formula	space group	theory	V/N [Å³ per atom]	observed
sodium zinc tin sulfide (Na2Zn3Sn2S8)	Pc	r2SCAN	23.8	-
potassium scandium selenide (KScSe2)	C2/c	HSE06	32.4	-
W3Ni4Pd5 intermetallic	Pmmm	r2SCAN	13.5	-
Zr7RhCdIn intermetallic	P4/mmm	r2SCAN	21.3	-
Ti6GaC5Sb	P3m1	PBEsol	12.0	-
cubic perovskite SrMnO3	-	r2SCAN	10.9	SrMnO3 (P63/mmc): volume 11.64 Å³/atom (diffraction)
CdZnAsI	Pna21	r²SCAN+rVV10	29.7	-
iron aluminum antimonide (Fe3AlSb)	I4/m	r2SCAN	16.1	-
Ba2TiPoO6	Fm-3m	r2SCAN	14.8	-
Y3ScO4(O2)2	C2/m	r²SCAN+rVV10	12.4	-
lanthanum rhodium silicide (LaRhSi2)	Cmcm	r2SCAN	19.3	-
Ag4In3	I4/mmm	r2SCAN	20.0	-
platinum germanide (PtGe2)	Fm-3m	r2SCAN	18.1	PtGe2 (Pnnm): volume 17.39 Å³/atom (diffraction)
Na3Ca2SbO6	Fddd	r2SCAN	12.8	-
GdSb18As5S36	P1	r²SCAN+rVV10	24.2	-
nickel germanide (Ni2Ge)	C2/m	r2SCAN	11.8	-